Within r2SCAN meta-GGA, Cd2GeTe2Se in R3m, No. 160 is found to have an electronic permittivity by r2SCAN of 11.37.
ordered InSe0.25S0.75 in R3m, No. 160 was studied in r2SCAN meta-GGA, where its electronic permittivity by r2SCAN equals 6.48.
Within r2SCAN meta-GGA, Li5MgZnAs3 in Cm is found to have an electronic permittivity by r2SCAN of 8.37.
Within r2SCAN meta-GGA, K2BeSe2 in Ibam is found to have an electronic permittivity by r2SCAN of 3.80.
Within r2SCAN meta-GGA, CsGaTe2 in C2/m is found to have an electronic permittivity by r2SCAN of 5.08.
rock-salt barium oxide was studied in r2SCAN meta-GGA, where its electronic permittivity by r2SCAN equals 3.88. Measurements on it find an electronic permittivity of 3.83.
Within r2SCAN meta-GGA, CdSiP2 in I-42d is found to have an electronic permittivity by r2SCAN of 9.60.
KTlSe in P21/m was studied in r2SCAN meta-GGA, where its electronic permittivity by r2SCAN equals 5.59.
CsPbBi in C2221 was studied in r2SCAN meta-GGA, where its electronic permittivity by r2SCAN equals 11.48.
Within r2SCAN meta-GGA, HgAl2Te4 in I-4 is found to have an electronic permittivity by r2SCAN of 8.26.
Within r2SCAN meta-GGA, KInTe2 in I4/mcm, No. 140 is found to have an electronic permittivity by r2SCAN of 6.87.
Within r2SCAN meta-GGA, Li2TaNbRh2In2 in R3m, No. 160 is found to have an electronic permittivity by r2SCAN of 22.69.
SrThAsP in F-43m, No. 216 was studied in r2SCAN meta-GGA, where its electronic permittivity by r2SCAN equals 11.18.
Within r2SCAN meta-GGA, Tl2AgAl3Si3O12 in P3, No. 143 is found to have an electronic permittivity by r2SCAN of 3.07.